Dy2 Hf1 S5 (Pnma, #62)
functional: r2SCAN, harmonic
r2SCAN frequency of the lowest optical mode at Γ (negative values denote imaginary frequencies): 61 1/cm
highest Γ-point phonon frequency without LO-TO splitting (r2SCAN): 367 1/cm
lowest wavenumber of the cell-doubling phonons calculated with r2SCAN (negative if imaginary): 38 1/cm
largest-magnitude imaginary frequency in the r2SCAN phonon spectrum (shown as negative, 0 if none): 0 1/cm
highest phonon frequency calculated with r2SCAN: 368 1/cm
mean phonon wavenumber at the r²SCAN level: 200 1/cm

Au3 Ba1 Si1 (P4/nmm, #129)
functional: r2SCAN, harmonic
r2SCAN frequency of the lowest optical mode at Γ (negative values denote imaginary frequencies): -7 1/cm
highest Γ-point phonon frequency without LO-TO splitting (r2SCAN): 297 1/cm
lowest wavenumber of the cell-doubling phonons calculated with r2SCAN (negative if imaginary): -18 1/cm
largest-magnitude imaginary frequency in the r2SCAN phonon spectrum (shown as negative, 0 if none): -18 1/cm
highest phonon frequency calculated with r2SCAN: 304 1/cm

Fe3 Ge2 In1 (P6/mmm, #191)
functional: r2SCAN, harmonic
r2SCAN frequency of the lowest optical mode at Γ (negative values denote imaginary frequencies): 67 1/cm
highest Γ-point phonon frequency without LO-TO splitting (r2SCAN): 303 1/cm
lowest wavenumber of the cell-doubling phonons calculated with r2SCAN (negative if imaginary): 55 1/cm
largest-magnitude imaginary frequency in the r2SCAN phonon spectrum (shown as negative, 0 if none): 0 1/cm
highest phonon frequency calculated with r2SCAN: 303 1/cm
mean phonon wavenumber at the r²SCAN level: 183 1/cm

La4O4S3 (Amm2)
functional: r2SCAN, harmonic
r2SCAN frequency of the lowest optical mode at Γ (negative values denote imaginary frequencies): 71 1/cm
highest Γ-point phonon frequency without LO-TO splitting (r2SCAN): 497 1/cm
lowest wavenumber of the cell-doubling phonons calculated with r2SCAN (negative if imaginary): 32 1/cm
largest-magnitude imaginary frequency in the r2SCAN phonon spectrum (shown as negative, 0 if none): 0 1/cm
highest phonon frequency calculated with r2SCAN: 539 1/cm
mean phonon wavenumber at the r²SCAN level: 238 1/cm

Be2 Ni1 (Fddd, #70)
functional: r2SCAN, harmonic
r2SCAN frequency of the lowest optical mode at Γ (negative values denote imaginary frequencies): 164 1/cm
highest Γ-point phonon frequency without LO-TO splitting (r2SCAN): 624 1/cm
lowest wavenumber of the cell-doubling phonons calculated with r2SCAN (negative if imaginary): 67 1/cm
largest-magnitude imaginary frequency in the r2SCAN phonon spectrum (shown as negative, 0 if none): 0 1/cm
highest phonon frequency calculated with r2SCAN: 632 1/cm
mean phonon wavenumber at the r²SCAN level: 391 1/cm

monazite-type CaSeO4 (P21/c)
functional: r2SCAN+rVV10, harmonic
r2SCAN frequency of the lowest optical mode at Γ (negative values denote imaginary frequencies): 67 1/cm
highest Γ-point phonon frequency without LO-TO splitting (r2SCAN): 915 1/cm
lowest wavenumber of the cell-doubling phonons calculated with r2SCAN (negative if imaginary): 46 1/cm
largest-magnitude imaginary frequency in the r2SCAN phonon spectrum (shown as negative, 0 if none): 0 1/cm
highest phonon frequency calculated with r2SCAN: 958 1/cm
mean phonon wavenumber at the r²SCAN level: 390 1/cm

Ba3NiO4 (R-3c)
functional: harmonic phonons (r2SCAN, with PBEsol+U's Born charges)
r2SCAN frequency of the lowest optical mode at Γ (negative values denote imaginary frequencies): -417 1/cm
highest Γ-point phonon frequency without LO-TO splitting (r2SCAN): 607 1/cm
lowest wavenumber of the cell-doubling phonons calculated with r2SCAN (negative if imaginary): -385 1/cm
largest-magnitude imaginary frequency in the r2SCAN phonon spectrum (shown as negative, 0 if none): -417 1/cm
highest phonon frequency calculated with r2SCAN: 626 1/cm

Be2InSbN4 (Pmn21)
functional: r2SCAN, harmonic
r2SCAN frequency of the lowest optical mode at Γ (negative values denote imaginary frequencies): 105 1/cm
highest Γ-point phonon frequency without LO-TO splitting (r2SCAN): 800 1/cm
lowest wavenumber of the cell-doubling phonons calculated with r2SCAN (negative if imaginary): 74 1/cm
largest-magnitude imaginary frequency in the r2SCAN phonon spectrum (shown as negative, 0 if none): 0 1/cm
highest phonon frequency calculated with r2SCAN: 860 1/cm
mean phonon wavenumber at the r²SCAN level: 463 1/cm

Cu1 Sc1 Te3 Zn1 (C2/m, #12), element: Cu
functional: r2SCAN, harmonic
r2SCAN frequency of the lowest optical mode at Γ (negative values denote imaginary frequencies): 40 1/cm
highest Γ-point phonon frequency without LO-TO splitting (r2SCAN): 247 1/cm
lowest wavenumber of the cell-doubling phonons calculated with r2SCAN (negative if imaginary): 19 1/cm
largest-magnitude imaginary frequency in the r2SCAN phonon spectrum (shown as negative, 0 if none): 0 1/cm
highest phonon frequency calculated with r2SCAN: 259 1/cm
mean phonon wavenumber at the r²SCAN level: 126 1/cm

Ge1 Sc2 Te4 (C2/m, #12)
functional: r2SCAN, harmonic
r2SCAN frequency of the lowest optical mode at Γ (negative values denote imaginary frequencies): 50 1/cm
highest Γ-point phonon frequency without LO-TO splitting (r2SCAN): 243 1/cm
lowest wavenumber of the cell-doubling phonons calculated with r2SCAN (negative if imaginary): 23 1/cm
largest-magnitude imaginary frequency in the r2SCAN phonon spectrum (shown as negative, 0 if none): 0 1/cm
highest phonon frequency calculated with r2SCAN: 255 1/cm
mean phonon wavenumber at the r²SCAN level: 116 1/cm

VO2(M1) (P21/c)
functional: r2SCAN, harmonic
r2SCAN frequency of the lowest optical mode at Γ (negative values denote imaginary frequencies): -144 1/cm
highest Γ-point phonon frequency without LO-TO splitting (r2SCAN): 667 1/cm
lowest wavenumber of the cell-doubling phonons calculated with r2SCAN (negative if imaginary): -165 1/cm
largest-magnitude imaginary frequency in the r2SCAN phonon spectrum (shown as negative, 0 if none): -165 1/cm
highest phonon frequency calculated with r2SCAN: 667 1/cm
experiment: highest zone-centre phonon = 710 cm⁻¹ (low-temperature phase, infrared-active, E perpendicular to a_m, infrared spectroscopy)

Mg1 N2 Zn2 (P-3m1, #164)
functional: r2SCAN, harmonic
r2SCAN frequency of the lowest optical mode at Γ (negative values denote imaginary frequencies): 146 1/cm
highest Γ-point phonon frequency without LO-TO splitting (r2SCAN): 449 1/cm
lowest wavenumber of the cell-doubling phonons calculated with r2SCAN (negative if imaginary): 39 1/cm
largest-magnitude imaginary frequency in the r2SCAN phonon spectrum (shown as negative, 0 if none): 0 1/cm
highest phonon frequency calculated with r2SCAN: 617 1/cm
mean phonon wavenumber at the r²SCAN level: 300 1/cm

HfSi2O6 (C2/c)
functional: r2SCAN, harmonic
r2SCAN frequency of the lowest optical mode at Γ (negative values denote imaginary frequencies): 95 1/cm
highest Γ-point phonon frequency without LO-TO splitting (r2SCAN): 1114 1/cm
lowest wavenumber of the cell-doubling phonons calculated with r2SCAN (negative if imaginary): 46 1/cm
largest-magnitude imaginary frequency in the r2SCAN phonon spectrum (shown as negative, 0 if none): 0 1/cm
highest phonon frequency calculated with r2SCAN: 1195 1/cm
mean phonon wavenumber at the r²SCAN level: 498 1/cm

Ge1 La1 O6 Sb1 (P312, #149)
functional: r2SCAN, harmonic
r2SCAN frequency of the lowest optical mode at Γ (negative values denote imaginary frequencies): 120 1/cm
highest Γ-point phonon frequency without LO-TO splitting (r2SCAN): 704 1/cm
lowest wavenumber of the cell-doubling phonons calculated with r2SCAN (negative if imaginary): 37 1/cm
largest-magnitude imaginary frequency in the r2SCAN phonon spectrum (shown as negative, 0 if none): 0 1/cm
highest phonon frequency calculated with r2SCAN: 722 1/cm
mean phonon wavenumber at the r²SCAN level: 379 1/cm

chalcopyrite AgGaSe₂ (I-42d, #122)
functional: r2SCAN+rVV10, harmonic
r2SCAN frequency of the lowest optical mode at Γ (negative values denote imaginary frequencies): 19 1/cm
highest Γ-point phonon frequency without LO-TO splitting (r2SCAN): 246 1/cm
lowest wavenumber of the cell-doubling phonons calculated with r2SCAN (negative if imaginary): 22 1/cm
largest-magnitude imaginary frequency in the r2SCAN phonon spectrum (shown as negative, 0 if none): 0 1/cm
highest phonon frequency calculated with r2SCAN: 268 1/cm
mean phonon wavenumber at the r²SCAN level: 140 1/cm
experiment: highest zone-centre phonon = 252 cm⁻¹ (by infrared spectroscopy)

Y2Sn3Sb (Amm2), element: Sn
functional: r2SCAN+rVV10, harmonic
r2SCAN frequency of the lowest optical mode at Γ (negative values denote imaginary frequencies): 59 1/cm
highest Γ-point phonon frequency without LO-TO splitting (r2SCAN): 192 1/cm
lowest wavenumber of the cell-doubling phonons calculated with r2SCAN (negative if imaginary): 41 1/cm
largest-magnitude imaginary frequency in the r2SCAN phonon spectrum (shown as negative, 0 if none): 0 1/cm
highest phonon frequency calculated with r2SCAN: 198 1/cm
mean phonon wavenumber at the r²SCAN level: 115 1/cm